DFT results

Cu2S [Fm-3m]
functional: MS2
volume per atom: 14.0 Å3/atom
lab value: Cu2S (P43212): volume = 15.02 Å³/atom (diffraction)

Li2FeNiF6 [P-1, no. 2]
functional: PBE+U
maximum local spin moment: 3.770 μ_B

Ga2AlPAs2 [P3m1, no. 156]
functional: PET-MAD-S 1.6 (machine-learned potential)
lowest ω_opt(Γ) (< 0 if imaginary): 59.06 cm⁻¹

BaPbZr2O6 [Pmm2]
functional: HSE06@PBE
calculated minimum direct band gap: 4.881 eV

Ba2PbSn3O9 [P4/mmm], at 7.5 GPa
functional: GGA-PBE
volume per atom: 13.7 Å3/atom

Mg2SnSiN4 [I-4, no. 82], -0.75% uniaxial strain along [100]
functional: LDA
lowest ω_opt(Γ) (< 0 if imaginary): 228.3 cm⁻¹

BaAlGa [P-6m2, no. 187]
functional: PBEsol+D3(BJ)
bulk modulus K: 43 GPa

Ag4PdNiSn2 [Pm, no. 6], -1% biaxial strain in the (001) plane
functional: MACE-MPA-0 (machine-learned potential)
volume per atom: 17.7 Å3/atom

In4PbI6 [Pbam, no. 55]
functional: GGA-PBEsol
volume per atom: 36.5 Å3/atom

Cd6Hg2MgZnTe10 [Pm, no. 6]
functional: GGA-PBE
volume per atom: 35.5 Å3/atom

hafnium oxide [P6_422, no. 181], at 1 GPa
functional: GGA-PBE
remark: doubtful: the cell's symmetry or starting geometry may have kept it from a lower structure
unit-cell parameter a: 6.138 Å
unit-cell edge length c: 6.763 Å
crystal density: 4.751 g/cm³
mean distance to the closest neighbouring atom: 1.944 Å
minimum first-shell distance around Hf: 1.944 Å
longest Hf–neighbour distance in the first coordination sphere: 1.944 Å
lab value: HfO2 (phase not stated) at ambient pressure: density = 10.108 g/cm³ (X-ray diffraction)

Mo2V2S5Se3 [P3m1, no. 156], -1.6% uniaxial strain along [1-100]
functional: PBE+D3(BJ)
unit-cell parameter a: 3.159 Å
unit-cell edge length c: 24.30 Å
crystal density: 5.410 g/cm³
mean distance to the closest neighbouring atom: 2.389 Å
minimum first-shell distance around Mo: 2.386 Å
longest Mo–neighbour distance in the first coordination sphere: 2.523 Å